Simulation summary

| crystal | symmetry | system | method | remark | result | experimental value |
|---|---|---|---|---|---|---|
| monoclinic lithium cuprate | C2/c | ε_[100] = -1.5%, uniaxial | PBEsol | - | mean atomic volume 10.2 Å3/atom | unstrained Li2CuO2 (Immm): volume 9.62 Å³/atom (diffraction) |
| hexagonal Co2AgCu | P-6m2 | - | PBE | - | D(E) averaged from about 0.2 eV below to about 0.2 eV above EF 1.030 states/eV per atom; mean magnitude of the group velocity on the Fermi surface 3.196 10⁵ m/s; spin polarization ratio near the Fermi energy -70.55 %; maximum atom-resolved spin moment 1.825 μ_B | - |
| rhombohedral Cd3Zn4S4Se3 | R3m | - | Stillinger-Weber (force field) | without LO-TO splitting | highest-frequency Γ mode without LO–TO splitting 444 1/cm | - |
| tetragonal EuRu2Ge2 | I4/mmm | - | PBE | - | magnetic moment per atom 1.37 μB/atom | - |
| cubic SiSn | F-43m | ε_[111] = +2%, uniaxial | GW (G₀W₀@PBE) | - | calculated lowest direct band-gap energy E_dir 0.729 eV | - |
| monoclinic manganese(II) bromide | C2/m | 1.5 GPa | r²SCAN+rVV10 | - | maximum atom-resolved spin moment 4.481 μ_B | MnBr2 (trigonal, P-3m1) at ambient pressure: ordered moment 5 μB (for Mn, 1.35 K) |
| cubic Li16Hf6Fe7 | Fm-3m | - | PBE | - | maximum atom-resolved spin moment 2.810 μ_B | - |
| orthorhombic CoFe | Cmmm | ε_biax = -3% in the (001) plane | PBE | - | magnetic moment per atom 2.16 μB/atom | unstrained CoFe (ordered CsCl type, Pm-3m): saturation moment per atom 2.5 μB (298 K, atomically ordered, approximate value) |
| zinc selenide | - | - | GW (G₀W₀@PBE) | - | calculated bandgap 2.39 eV | band gap 2.67 eV (300 K, direct) |
| indium nitride | - | - | HSE06 | - | calculated lowest direct band-gap energy E_dir 0.563 eV | band gap 0.7 eV (approximate) |
| cubic zinc hexafluorozirconate | - | - | PW91 | - | mean atomic volume 16.7 Å3/atom | - |
| tetragonal GdNiAl3 | I4mm | - | PBEsol | - | mean atomic volume 17.7 Å3/atom | - |
| 3R-MoS2 | R3m | +0.75% shear strain between [0001] and [11-20] | PBE+D3(BJ) | - | calculated lowest direct band-gap energy E_dir 1.765 eV | - |
| monoclinic SbNbO4 | P21/c | - | HSE06@PBE | - | calculated lowest direct band-gap energy E_dir 3.455 eV | SbNbO4 (Pna21): band gap 3.12 eV (powder) |
| MgCd3Zn4O8 | P3m1 | - | MACE-MPA-0 (machine-learned potential) | - | minimum optical phonon frequency ω_min at the Γ point (imaginary modes negative) 26.62 1/cm | - |
| monoclinic In3N2P | Cm | under +1.8% shear between [001] and [010] | PBE | - | calculated bandgap 0.00 eV | - |
| niobium | - | - | revPBE | - | D(E) averaged from about 0.2 eV below to about 0.2 eV above EF 1.567 states/eV per atom; mean magnitude of the group velocity on the Fermi surface 5.443 10⁵ m/s | - |
| zinc-blende InP | F-43m | +2.4% biaxial strain in the (001) plane | PBEsol | - | calculated bandgap 0.31 eV | unstrained InP (zincblende, F-43m): band gap 1.34 eV (300 K, direct) |
| tetragonal TiWCu2 | P4mm | - | rSCAN | doubtful: it includes the strain energy of another functional's geometry | enthalpy of formation 0.19 eV atom⁻¹ | - |
| tetragonal CuMnSb | I-4m2 | ε_[110] = +1%, uniaxial | PBE | - | magnetic moment per atom 0.00 μB/atom | - |
| beta-titanium | - | - | r2SCAN | - | D(E) averaged from about 0.2 eV below to about 0.2 eV above EF 2.233 states/eV per atom; mean magnitude of the group velocity on the Fermi surface 3.003 10⁵ m/s | - |
| hexagonal TiMoN2 | P-6m2 | ε_[0001] = +1.5%, uniaxial | PBEsol | - | D(E) averaged from about 0.2 eV below to about 0.2 eV above EF 0.443 states/eV per atom | - |
| monoclinic Ag3In3BiSb | Pm | - | r2SCAN | - | calculated density 8.391 g/cm3; mean distance to the closest neighbouring atom 2.839 Å; unit-cell parameter a 5.694 Å; length of lattice vector b 4.485 Å; unit-cell parameter c 7.760 Å; cell angle beta (conventional cell) 94.22 degrees | - |
| elpasolite cesium sodium yttrium fluoride | - | - | PBE0@PBE | - | calculated bandgap 9.82 eV | - |
| PtAg3 | Pm-3m | +0.75% biaxial strain in the (001) plane | PBEsol | - | mean atomic volume 16.2 Å3/atom | - |
| tetragonal Sr2ZrNbO6 | I4/m | - | LDA | - | D(E) averaged from about 0.2 eV below to about 0.2 eV above EF 0.222 states/eV per atom | - |
| rhombohedral YLuSe2F2 | R-3m | ε_biax = +1.6% in the (0001) plane | PBE | - | minimum optical phonon frequency ω_min at the Γ point (imaginary modes negative) 38.57 1/cm; average high-frequency dielectric constant 5.462 | - |
| rhombohedral magnesium metagermanate | R32 | ε_biax = +0.8% in the (11-20) plane | PBE | - | mean atomic volume 10.1 Å3/atom | unstrained MgGeO3 (C2/c): volume 10.88 Å³/atom (293 K, diffraction) |
| rhombohedral InGaO3 | R32 | ε_biax = -2.25% in the (0001) plane | PBE+D3(BJ) | - | electron effective mass 0.18 m0 | - |
| SrAl2Si2 | P-3m1 | - | CHGNet 0.3.0 (machine-learned potential) | - | mean atomic volume 23.0 Å3/atom | - |
| monoclinic Li8SrCdB4O12 | P2/m | - | PBEsol | - | electron effective mass 0.72 m0 | - |
| rhombohedral AsMn2SbO6 | R3m | ε_biax = -3% in the (0001) plane | PBE | - | D(E) averaged from about 0.2 eV below to about 0.2 eV above EF 0.136 states/eV per atom; spin polarization ratio near the Fermi energy 100 %; maximum atom-resolved spin moment 3.722 μ_B; average in-plane normal stress (+ tensile, − compressive) -7.520 GPa | - |